Simulation summary

We ran optB86b-vdW on HfS3 (P21/m) and found that its calculated smallest direct gap is 1.135 eV. Experiment gives HfS3 (monoclinic ZrSe3-type, P21/m) a smallest direct gap of 2.3 eV (nanostructure, UV-vis-NIR absorption).
When the (100) face of Al3As2N (I-4m2) (film thickness 9.4 Å) is calculated with HSE06@PBE, the calculated smallest direct gap is 1.185 eV.